Simulation summary

CuAu-ordered GaInSb2 [P-4m2]
functional: PET-OMAD-S (machine-learned potential)
shear modulus (Hill average): 22.72 GPa
Young's modulus (Hill average): 57.87 GPa
elastic constant C11: 78.05 GPa
elastic constant C12: 15.51 GPa
elastic constant C13: 33.04 GPa
elastic constant C33: 64.51 GPa

PbFCl-type BaFI
functional: PET-OMAD-S (machine-learned potential)
shear modulus (Hill average): 12.74 GPa
Young's modulus (Hill average): 33.36 GPa
elastic constant C11: 48.61 GPa
elastic constant C12: 21.20 GPa
elastic constant C13: 25.86 GPa
elastic constant C33: 29.11 GPa
experimental value: C11 55.8 GPa (sound velocities), C33 31.9 GPa (sound velocities)

hcp Mg
functional: PET-OMAD-S (machine-learned potential)
shear modulus (Hill average): 19.65 GPa
Young's modulus (Hill average): 49.76 GPa
elastic constant C11: 62.87 GPa
elastic constant C12: 25.17 GPa
elastic constant C13: 18.92 GPa
elastic constant C33: 67.67 GPa
experimental value: shear modulus 17.3 GPa (hcp, polycrystal), Young's modulus 44.3 GPa (polycrystal, 293 K), C11 59.28 GPa (hcp, single crystal, 298 K, adiabatic), C12 26.2 GPa (hexagonal, single crystal, 293 K, ultrasonic), C13 21.7 GPa (experimental value quoted from the AIP Handbook), C33 61.5 GPa (hexagonal, single crystal, 298 K)

InGaN2 [I-42d]
functional: DFT (PBEsol)
shear modulus (Hill average): 75.46 GPa
Young's modulus (Hill average): 195.4 GPa
elastic constant C11: 220.4 GPa
elastic constant C12: 130.0 GPa
elastic constant C13: 131.1 GPa

WAlN2 [P3m1]
functional: PET-OMAD-S (machine-learned potential)
shear modulus (Hill average): 93.50 GPa
Young's modulus (Hill average): 249.6 GPa
elastic constant C11: 357.7 GPa
elastic constant C12: 204.4 GPa
elastic constant C13: 139.6 GPa
elastic constant C33: 614.4 GPa

YScGaN3 [P3m1]
functional: DFT (PBEsol)
shear modulus (Hill average): 81.13 GPa
Young's modulus (Hill average): 213.8 GPa
elastic constant C11: 348.6 GPa
elastic constant C12: 140.6 GPa
elastic constant C13: 100.7 GPa

L10 NiCu
functional: PET-OMAD-S (machine-learned potential)
shear modulus (Hill average): 67.35 GPa
Young's modulus (Hill average): 180.7 GPa
elastic constant C11: 314.6 GPa
elastic constant C12: 92.98 GPa
elastic constant C13: 164.1 GPa
elastic constant C33: 237.6 GPa
experimental value: Cu0.5Ni0.5 (alloy, Fm-3m): Young's modulus 200 GPa (film, homogeneous annealed foil, (111) texture, in-plane, microtensile test)

CsCl-type CaPd [Pm-3m]
functional: PET-MAD-S 1.6 (machine-learned potential)
shear modulus (Hill average): 23.87 GPa
Young's modulus (Hill average): 63.57 GPa
elastic constant C11: 91.83 GPa
elastic constant C12: 48.60 GPa
elastic constant C44: 25.50 GPa
Poisson's ratio (Hill average): 0.332

α-MgH2
functional: DFT (PBEsol)
shear modulus (Hill average): 32.95 GPa
Young's modulus (Hill average): 81.66 GPa
elastic constant C11: 69.34 GPa
elastic constant C12: 41.43 GPa
elastic constant C13: 31.60 GPa

B1 LiCl, 7.5 GPa
functional: DFT (PBEsol)
shear modulus (Hill average): 38.75 GPa
Young's modulus (Hill average): 97.17 GPa
elastic constant C11: 130.0 GPa
elastic constant C12: 33.71 GPa
elastic constant C44: 33.51 GPa
experimental value: LiCl (B1, Fm-3m) at ambient pressure: C11 49.27 GPa (single crystal, 298 K, adiabatic), C44 24.95 GPa (single crystal, 298 K, adiabatic); LiCl (Fm-3m) at ambient pressure: shear modulus 19.3 GPa; LiCl (NaCl structure, Fm-3m) at ambient pressure: Young's modulus 47.97 GPa (polycrystal, 298 K, Voigt-Reuss-Hill average of single-crystal constants, from single-crystal elastic constants), C12 22.7 GPa (single crystal, 4.2 K, adiabatic)

wurtzite InN [P63mc], +2.4% biaxial strain in the (0001) plane
functional: DFT (PBEsol)
shear modulus (Hill average): 54.22 GPa
Young's modulus (Hill average): 141.0 GPa
elastic constant C11: 197.8 GPa
elastic constant C12: 86.70 GPa
elastic constant C13: 77.86 GPa
elastic constant C33: 181.0 GPa
experimental value: InN (P63mc): C11 225 GPa (film, grazing-incidence inelastic x-ray scattering), C13 108 GPa (film, grazing-incidence inelastic x-ray scattering), C33 265 GPa (film, grazing-incidence inelastic x-ray scattering); unstrained InN (wurtzite, P63mc): C12 104 GPa (300 K)

IrRhPt2 [P3m1]
functional: PET-OMat-S (machine-learned potential)
shear modulus (Hill average): 79.83 GPa
Young's modulus (Hill average): 217.0 GPa
elastic constant C11: 410.5 GPa
elastic constant C12: 193.3 GPa
elastic constant C13: 179.3 GPa
elastic constant C33: 386.2 GPa